Simulation summary

rhenium sulfide selenide (ReSeS) in P2/m, No. 10; HSE12s; theoretical Eg 0.00 eV [lab value: ReSeS (alloy, P-1): optical gap 1.39 eV (exciton peak in optical absorption)]
zincblende aluminum phosphide in F-43m, No. 216, ε_biax = -3% in the (111) plane; r2SCAN; static k value 9.3 [lab value: unstrained AlP (F-43m): static permittivity 9.8 (compilation)]
LaSbAs2O8 in I-4, No. 82; LDA; mh* (harmonic average over directions) 0.954 mₑ
InAl5GaP4Sb3 in Cm; vdW-DF-C09; average electron effective mass 0.30 mₑ
Rb2HfBrI5 in I4mm; PBEsol; average electron effective mass 0.89 mₑ
Au3AsS4 in Pmn21; r2SCAN; theoretical Eg 0.27 eV
RbMg4Sb3 in P4/mmm, at 2 GPa; MACE-MPA-0 (machine-learned potential) (remark: without LO-TO splitting); top zone-centre optical mode 259 cm^-1
B1-molybdenum mononitride; HSE03; theoretical Eg 0.00 eV [lab value: band gap 0 eV (B1, a metal, no gap)]